Computed values

Q: What does OFR2 give for iron(III) fluoride (FeF₃) (Pm3̄m, cubic) (spins parallel)?
A: The magnetization M is 1.25 Bohr magnetons per atom.

Q: What does DFT (PBEsol) give for vacancy-ordered double perovskite Rb₂SeBr₆ (+2.4% uniaxial strain along [111], other dimensions held)?
A: The energy difference ΔE with respect to the unstrained lattice is 1.214 meV/atom and the applied uniaxial stress (σ > 0 for tension) is 0.535 GPa.

Task: estimate the HSE06 hybrid DFT result for ZrTaV₆ (Amm2, orthorhombic) (on the lattice of ZrTaNb6) (remark: doubtful: a control may not isolate what it is meant to, or may not be quite as described).
Answer: electronic density of states near the Fermi level (within about 0.2 eV) 0.707 states/eV per atom

Task: estimate the DFT (PBEsol) result for Sc₄S₃ (Cmmm, orthorhombic).
Answer: formation enthalpy -1.76 eV/atom

Q: What does DFT (PBEsol) give for Cd₂GeTe₄ (I4̄2m, tetragonal) (remark: without LO-TO splitting)?
A: The highest optical phonon frequency at Γ is 228 1/cm.

Task: estimate the PET-OMat-S (machine-learned potential) result for Ni₂SnSb (Amm2, orthorhombic).
Answer: average volume per atom 16.8 Å3/atom

Q: What does DFT (PBEsol) give for CeCuHf₂N₄ (Cmcm, orthorhombic)?
A: The lattice parameter a is 3.239 Å, the b-axis lattice constant is 10.75 Å, the unit-cell parameter c is 11.00 Å, the theoretical density is 10.70 g/cm³, the average distance from each atom to its closest neighbor is 2.076 Å and the smallest first-neighbour distance of hafnium is 2.101 Å.

Task: estimate the WC result for Na₂LaYSe₄ (P2/m, monoclinic).
Answer: computed band gap 1.92 eV

Task: estimate the rev-vdW-DF2 result for AlB₅N₃Sb₃ (Amm2, orthorhombic).
Answer: formation enthalpy 0.24 eV/atom

Q: What does PBEsol+DMFT give for RuRhCo₄ (C2/m, monoclinic)?
A: The computed band gap is 0.00 eV.

Q: What does DFT (PBEsol) give for GeRhF₆ (R3̄, rhombohedral)?
A: The magnetization M is 0.12 Bohr magnetons per atom.

Q: What does BEEF-vdW give for GeGaSbSe (P3m1, trigonal)?
A: The electron effective mass m* is 0.32 mₑ.

Q: What does HSE06 hybrid DFT give for HfTi₂PdNi₃P₄ (Pm, monoclinic) (+1% biaxial strain in the (001) plane)?
A: The electronic density of states near the Fermi level (within about 0.4 eV) is 0.174 states/eV per atom, the energy difference ΔE with respect to the unstrained lattice is 2.582 meV/atom and the half-trace of the in-plane stress tensor (compression negative) is 2.930 GPa.

As measured, Mn3Pd5 (orthorhombic, Cmmm) has an ordered moment of 4.2 μB (powder, for Mn, one of two inequivalent Mn sites, neutron diffraction).
Q: What does revTPSS give for Mn₃Pd₅ (P4/mmm, tetragonal) (spins ferromagnetic)?
A: The electronic density of states near the Fermi level (within about 0.4 eV) is 0.478 states/eV per atom, the spin polarization near EF is -14.61 % and the largest local spin magnetic moment μ_spin is 4.001 Bohr magnetons.

Q: What does HSE06 hybrid DFT give for MgNiZn₁₀ (Imm2, orthorhombic)?
A: The electronic density of states near the Fermi level (within about 0.4 eV) is 0.168 states/eV per atom.

Measurements on unstrained UO3 (P21) find a band gap of 2.17 eV (experimental value quoted from Idriss).
Task: estimate the SOGGA11-X result for eta-uranium trioxide (+5.4% shear strain between [100] and [010]).
Answer: computed smallest direct gap 6.246 eV

Q: What does r2SCAN+D3(BJ) give for Sn₃S₃Se₂Te (P3m1, trigonal) (-1.6% biaxial strain in the (0001) plane)?
A: The average volume per atom is 25.1 Å3/atom.

Experiment gives unstrained Sr2CoB2O6 (C2/m) a band gap of 3.5 eV (powder, UV-vis diffuse reflectance).
Q: What does BEEF-vdW give for Sr2CoB2O6 (C2/m) (+3% biaxial strain in the (001) plane) (remark: doubtful: the run may have ended in a false, metastable or unconverged electronic or spin state)?
A: The computed band gap is 0.00 eV.

Task: estimate the GAM result for germanium carbide (GeC) (R3m, rhombohedral).
Answer: average volume per atom 12.1 Å3/atom

Task: estimate the PET-OMAD-S (machine-learned potential) result for Li3LaAg4 (R-3m).
Answer: average volume per atom 19.1 Å3/atom

Task: estimate the r2SCAN meta-GGA result for BiInF₆ (P3̄, trigonal).
Answer: theoretical density 5.516 g/cm³, average distance from each atom to its closest neighbor 2.151 Å, lattice parameter a 5.395 Å and unit-cell parameter c 15.69 Å

Q: What does DFT (PBEsol) give for MnFe₂Pd₂Ni₇ (Pmm2, orthorhombic) (-1.5% biaxial strain in the (001) plane)?
A: The electronic density of states near the Fermi level (within about 0.4 eV) is 0.863 states/eV per atom, the spin polarization near EF is -37.03 %, the largest local spin magnetic moment μ_spin is 3.301 Bohr magnetons, the energy difference ΔE with respect to the unstrained lattice is 4.450 meV/atom and the half-trace of the in-plane stress tensor (compression negative) is -4.244 GPa.

Q: What does SCAN+rVV10 give for Ti₈CoPd₃ (P4/mmm, tetragonal)?
A: The magnetization M is 0.06 Bohr magnetons per atom.

Task: estimate the PET-MAD-S 1.6 (machine-learned potential) result for Sr3Zn2P4 (C2/m).
Answer: softest optical mode frequency at q = 0 (negative if unstable) 91.27 1/cm